Calculated properties

Task: estimate the DFT-LDA result for Sn5Ag [Cmmm].
Answer: calculated bandgap energy 0.00 eV

Measurements on bulk Au (Fm-3m) find a band gap of 0 eV (a metal, no gap).
Task: estimate the HSE06 hybrid DFT result for the (0001) surface of Au [Fm-3m] (9.8 Å film).
Answer: calculated bandgap energy 0.00 eV

Task: estimate the HSE06 hybrid DFT result for the (110) face of MoMg3N4 [C2/m] (11.2-Å-thick slab).
Answer: calculated bandgap energy 2.69 eV

Task: estimate the HISS result for the (110) face of Nb2Ti2CN3 [P4/mmm] (4.3-Å-thick slab).
Answer: calculated bandgap energy 0.00 eV

Task: estimate the DFT (PBEsol) result for MgCd3SeTe3 [Pm].
Answer: calculated bandgap energy 0.62 eV

Q: What does HSE06 hybrid DFT give for a film, in (101) orientation, of Sn2Ni4Sr (≈8 Å thick, Ni → Pt substitution at the outermost Ni sites)?
A: The calculated bandgap energy is 0.00 eV.

Q: What does evGW0@r²SCAN give for HfCs2Br5I [I4mm]?
A: The calculated bandgap energy is 5.45 eV.

Q: What does r2SCAN meta-GGA give for Al5NiCo2Ru2 [R-3m]?
A: The calculated bandgap energy is 0.00 eV.

Q: What does r²SCAN+rVV10 give for SrRhO6I [P312]?
A: The calculated bandgap energy is 2.05 eV.

Task: estimate the r2SCAN meta-GGA result for the (11-20) surface of Ta3WC3 [R3m] (7.7 Å film).
Answer: calculated bandgap energy 0.00 eV

Q: What does r2SCAN meta-GGA give for the (100) face of Zn5NiTi2 [I4/mmm] (5.7-Å-thick slab)?
A: The calculated bandgap energy is 0.00 eV.

Task: estimate the HSE12s result for a film, in (0001) orientation, of Mo2Ti3 (thickness ≈ 9 Å, indexed as {111} in the underlying cubic cell, Nb substituted for the outermost Ti).
Answer: calculated bandgap energy 0.00 eV

Task: estimate the HSE06 hybrid DFT result for the (101) face of Pt4RhV5 [P4/mmm] (10.6-Å-thick slab).
Answer: calculated bandgap energy 0.00 eV

Q: What does DFT (PBEsol) give for the (110) face of RhSm [Pm-3m] (9.7-Å-thick slab)?
A: The calculated bandgap energy is 0.00 eV.

Q: What does optB88-vdW give for the (111) face of IrCa6Sr2 [Fm-3m] (19.5-Å-thick slab)?
A: The calculated bandgap energy is 0.00 eV.

Task: estimate the HSE06 hybrid DFT result for a (101) film of Ca2LaAu2 (about 8 Å thick (on the ordered crystal's own axes), with Sr for the outermost Ca).
Answer: calculated bandgap energy 0.00 eV

Task: estimate the HSE06 hybrid DFT result for the (001) face of Pd4SrSi2 [P42/mnm] (5.6-Å-thick slab).
Answer: calculated bandgap energy 0.00 eV

Task: estimate the HISS result for the (101) face of Mo4Nb [I4/m] (8.6-Å-thick slab).
Answer: calculated bandgap energy 0.00 eV

Task: estimate the r2SCAN meta-GGA result for the (11-20) face of CsICl6 [R-3m] (20.0-Å-thick slab).
Answer: calculated bandgap energy 2.42 eV

Q: What does evGW0@r²SCAN give for GaAlTe3 [Cc]?
A: The calculated bandgap energy is 1.76 eV.

Q: What does DFT (PBEsol) give for AgCuY2Se4 [Pm]?
A: The calculated bandgap energy is 0.92 eV.

Q: What does BEEF-vdW give for the (110) face of Zn5Pd4Zr [P4/mmm] (6.5-Å-thick slab)?
A: The calculated bandgap energy is 0.00 eV.

Q: What does r²SCAN0 give for Cs2PtI2Br2 [Pmm2]?
A: The calculated bandgap energy is 3.69 eV.

Task: estimate the N12-SX result for NiAl8MoTi2 [P3m1].
Answer: calculated bandgap energy 0.00 eV